DFT results

GGA-PBEsol run on In5P3As2 (R3m) finished: formation energy = -0.2 eV per atom
GGA-PBEsol run on ZnSnSb2 (I-42d), (110) surface, 4.5 Å film finished: surface energy = 0.5 J/m²
GGA-PBE run on Pb2ZrSnO6 (Fm-3m) finished: calculated band gap = 2.5 eV
r²SCAN+rVV10 run on TaWS4 (tantalum tungsten sulfide) (Cm, No. 8) finished: volume = 19 Å³ per atom
r²SCAN run on Al-Cu compound Al3Cu (Pm-3m, No. 221) finished: volume = 15 Å³ per atom
GGA-PBEsol run on Ca3H2I4 (I4/mmm, No. 139), (100) slab, t_film = 13.4 Å finished: surface energy = 0.2 J/m²
r²SCAN run on Hf2ZrTa3N6 (hafnium zirconium tantalum nitride) (P3m1, No. 156) finished: lattice constant a = 3.041 Å, lattice constant c = 16.67 Å
PBE+U run on GaAlO3 (gallium aluminum oxide) (Cm, No. 8) finished: calculated widest gap near the Fermi level = 3.118 eV, calculated gap between filled and empty levels = 3.118 eV; vs experiment: GaAlO3 (alloy, R-3c): band gap 6.45 eV (film, XPS energy-loss onset)
rVV10 run on Al4TeSeS2 (P3m1, No. 156), neutral S-on-Te antisite defect (S_Te), 72-atom supercell, referenced to the pure elements finished: formation energy = -1.9 eV
GGA-PBE run on Mg-Ag compound MgAg3 (I4/mmm, No. 139), (100) slab, t_film = 4.1 Å (remark: doubtful: it includes the strain energy of another functional's geometry) finished: surface energy = 0.9 J/m²
revPBE run on spinel FeCr2O4, neutral vacant Fe site (Va_Fe), 28 atoms per supercell finished: density of states within about 0.4 eV of the Fermi level = 0.321 states/eV per atom, spin polarisation near the Fermi level = 99.87 %, net spin moment of the cell = 10 μB, largest spin moment on one atom = 3.648 μB
PET-OMat-S (machine-learned potential) run on beta-quartz BeF2, Sb replacing Be (Sb_Be), 1 out of 9 finished: substitution energy = 5.3 eV